{"formula": "trigonal NbTi2CN2 (10-10) surface", "sg": "P-3m1", "case": "10.6 Å film", "xc": "PBE", "density of electronic states g(E) within roughly 0.2 eV on either side of the Fermi level [states/eV per atom]": 0.432}
{"formula": "trigonal SrGeMoO6", "sg": "P312", "xc": "HSE06@PBE", "computed E_g [eV]": 3.67}
{"formula": "rock-salt scandium mononitride (110) surface", "case": "4.7 Å film", "xc": "RPBE", "density of electronic states g(E) within roughly 0.2 eV on either side of the Fermi level [states/eV per atom]": 0.260}
{"formula": "orthorhombic GaAu (010) surface", "sg": "Pnma", "case": "7.5 Å film", "xc": "PBEsol", "remark": "doubtful: it includes the strain energy of another functional's geometry", "specific surface energy [J m⁻²]": 1.04}
{"formula": "monoclinic CrLi2O3 (010) surface", "sg": "Cc", "case": "12.7 Å film", "xc": "PBE", "average nearest-neighbor distance ⟨d_NN⟩ [Å]": 1.858, "film thickness t from the outermost nuclear positions [Å]": 13.36, "shortest interatomic distance d_min [Å]": 1.609}
{"formula": "monoclinic ordered Ni2PtGe0.5Si2.5", "sg": "Pm", "xc": "SevenNet-0 (machine-learned potential)", "heat of formation [eV/atom]": -0.46}
{"formula": "LuYCl6", "case": "2D form", "xc": "HSE03", "electron affinity [eV]": 2.77}
{"formula": "rhombohedral Ti2CN", "sg": "R-3m", "case": "neutral N-on-C antisite defect (N_{C}), 28-atom cell", "xc": "PBE", "density of electronic states g(E) within roughly 0.4 eV on either side of the Fermi level [states/eV per atom]": 0.335}
{"formula": "orthorhombic Zn2CdSe3 (010) surface", "sg": "Imm2", "case": "6.2 Å film", "xc": "Stillinger-Weber (force field)", "specific surface energy [J m⁻²]": 0.91}
{"formula": "monoclinic Sn8AuPt", "sg": "C2", "case": "neutral Au-on-Sn antisite defect (Au_{Sn}) (site 2 of 2), 30-atom cell", "xc": "r2SCAN", "density of electronic states g(E) within roughly 0.4 eV on either side of the Fermi level [states/eV per atom]": 0.388}
{"formula": "SnO2", "sg": "P3121", "case": "(0001) surface, 10.4 Å film", "xc": "PBEsol", "average nearest-neighbor distance ⟨d_NN⟩ [Å]": 1.945, "film thickness t from the outermost nuclear positions [Å]": 8.198, "shortest interatomic distance d_min [Å]": 1.922}
{"formula": "wurtzite SiGe", "sg": "P63mc", "case": "(11-20) surface, 5.9 Å film, hydrogen-capped", "xc": "RPBE", "IP [eV]": 5.02}
{"formula": "ramsdellite manganese dioxide", "sg": "Pnma", "experiment": "volume = 9.87 Å³/atom (diffraction)", "xc": "PBEsol", "remark": "not the ground state", "atomic volume [Å³ per atom]": 9.8}
{"formula": "orthorhombic ordered Sn0.5Ge0.5O2", "sg": "Pmmm", "xc": "BLYP", "atomic volume [Å³ per atom]": 12.1}
{"formula": "Ga4AlN3P2", "sg": "R3m", "xc": "r2SCAN", "remark": "doubtful: it includes the strain energy of another functional's geometry", "heat of formation [eV/atom]": -0.49}
{"formula": "orthorhombic ordered LiInTa0.5Nb1.5N4", "sg": "C222", "xc": "PBEsol", "mass density [g/cc]": 7.996, "average nearest-neighbor distance ⟨d_NN⟩ [Å]": 2.137, "cell parameter a [Å]": 6.172, "lattice constant b [Å]": 8.865, "c-axis length [Å]": 6.189, "mean separation ⟨d⟩ between tantalum and its 6 closest neighbors [Å]": 2.140}